First-principles data

Task: estimate the r²SCAN+rVV10 result for Y6SnTe2Se3 in C2/m.
Answer: volume-specific absorption cross-section σ_abs/V of a small sphere in H₂O (400–700 nm) 21 μm²/μm³ and volume-specific absorption cross-section σ_abs/V of a small sphere in H₂O (700–1350 nm) 14 μm²/μm³

Q: What does DFT-r2SCAN give for Y2NiGa3 in Cm?
A: The shear modulus G is 55.3 GPa, the elastic modulus (E) is 137 GPa, the Poisson's coefficient ν is 0.24, the density is 6.48 g/cm³, the hydrostatic bulk modulus is 87.9 GPa and the elastic anisotropy (universal index) is 0.29.

Task: estimate the DFT-r2SCAN result for La2Pd3Zn4Sn in P-4m2.
Answer: ρλ along the worst axis 42.1 ×10⁻¹⁶ Ω m²

Task: estimate the DFT-r2SCAN result for Ca2Cu3Ga4Si in P-4m2.
Answer: Ca-3d N(E_F) per eV per Ca atom 0.33, Cu-3d N(E_F) per eV per Cu atom 0.11, Ga-4s N(E_F) per eV per Ga atom 0.043, Ga-4p N(E_F) per eV per Ga atom 0.44 and Si-3p N(E_F) per eV per Si atom 0.19

Q: What does DFT-r2SCAN give for TaNiB3 in Cmcm (remark: metallic, and in good metals electrons carry most of the heat)?
A: The Pugh ratio (K/G) is 2.33, the longitudinal wave speed c_L is 6.69 km s⁻¹, the shear sound velocity is 3.49 km s⁻¹, the v_m is 3.91 km s⁻¹, the Debye characteristic temperature is 564 K and the minimum phonon thermal conductivity is 1.8 W/mK.

Q: What does DFT-r2SCAN give for Cd3SiO5 in P4/nmm?
A: The shear modulus G is 44.7 GPa, the elastic modulus (E) is 121 GPa, the Poisson's coefficient ν is 0.36, the density is 6.35 g/cm³, the hydrostatic bulk modulus is 139 GPa and the elastic anisotropy (universal index) is 0.52.

Task: estimate the DFT-r2SCAN result for ordered IrGa0.2Al0.8 in P4/mmm.
Answer: per-atom electron population of the occupied Al(3p) states 2.1 and occupied Al 3p band center relative to the Fermi level -5.83 eV

Task: estimate the DFT-r2SCAN result for CaNiIn in Pnma.
Answer: cell volume per atom 21 Å3/atom

Task: estimate the DFT-r2SCAN result for Sc2Pd2Al3 in C2/m.
Answer: DOS at the Fermi level 0.60 per eV per atom

Task: estimate the DFT-r2SCAN result for La2MgGa4Al3 in P-4m2.
Answer: interband part of Im ε(ω) at a photon energy of 3 eV 19 and interband part of Im ε(ω) at a photon energy of 5 eV 7.1

Q: What does DFT-r2SCAN give for Zr6PtIn in Pm-3?
A: The net spin moment with SOC is 0.92 μB per formula unit.

Task: estimate the DFT-r2SCAN result for CaMgPt2Al in I-4m2.
Answer: compression modulus 98 GPa

Q: What does r²SCAN + SOC give for CsLi2BiI6 in R-3?
A: The spin splitting of the valence band is 0.00 meV, the valence-band linear Rashba/Dresselhaus spin-splitting coefficient is 0.00 eV Å, the magnitude of the conduction-band spin splitting is 0.00 meV and the spin-splitting parameter α of the conduction band is 0.00 eV Å.

Q: What does DFT-HSE06 give for Rb3SmHo2Te6 in C2/m (remark: 4f levels left out)?
A: The theoretical E_g^dir is 2.59 eV.

In the lab, Sn2Nb2O7 (Fd-3m) shows a band gap of 2.22 eV (pyrochlore, cubic, powder, UV-vis diffuse reflectance).
Q: What does DFT-HSE06 give for pyrochlore Sn2Nb2O7?
A: The theoretical E_g^dir is 1.80 eV, the theoretical band gap including spin-orbit coupling is 1.56 eV and the theoretical lowest direct energy gap with spin–orbit effects is 1.74 eV.

Task: estimate the GW (G0W0 from r²SCAN) result for MgBeSn2As4 in I-4.
Answer: theoretical band gap 1.4 eV

Task: estimate the r²SCAN+rVV10 result for Ba5Cd2Sb4O2 in C2/m.
Answer: first-neighbor distance r(Ba–O) 2.54 Å and first-neighbor distance r(Cd–Sb) 2.82 Å

Task: estimate the r²SCAN+rVV10 result for InGaBi in P21/m.
Answer: lightness (L*) 91, CIELAB red-green coordinate a* 0.00, yellowness (b*) -2 and metric chroma C*_ab 2

Q: What does DFT-r2SCAN give for C13H13BrO4S in P-1?
A: The r²SCAN energy gap without spin-orbit interaction is 3.54 eV.

Task: estimate the DFT-r2SCAN result for Hf3Nb2B6 in Cmmm.
Answer: elastic stiffness constant C11 529 GPa, elastic stiffness constant C12 102 GPa, elastic stiffness constant C13 131 GPa, elastic stiffness constant C22 453 GPa, elastic stiffness constant C23 132 GPa and elastic stiffness constant C33 448 GPa

Q: What does DFT-r2SCAN give for Cu2Ti5S10 in P-1?
A: The Cu-3d N(E_F) per eV per Cu atom is 0.18, the Ti-3d N(E_F) per eV per Ti atom is 1.12 and the S-3p N(E_F) per eV per S atom is 0.13.

Q: What does DFT-r2SCAN give for Rh3Sb2As2 in P2_1/c?
A: The Sb-site V_zz is 19.2 ×10²¹ V/m², the EFG asymmetry (Sb) is 0.34, the absolute value of eQV_zz/h at the antimony nucleus is 252 MHz, the frequency of the uppermost Sb NQR line is 74.0 MHz, the As-site V_zz is 16.4 ×10²¹ V/m² and the EFG asymmetry (As) is 0.52.

Q: What does DFT-r2SCAN give for Zr6IrP2 in P-62m?
A: The real permittivity ε′ at 633 nm is -2.4 and the imaginary relative permittivity (2nk) at 633 nm is 24.

Task: estimate the DFT-r2SCAN result for Zr6Zn5Sn in Immm.
Answer: real permittivity ε′ at 633 nm 0.29 and imaginary relative permittivity (2nk) at 633 nm 18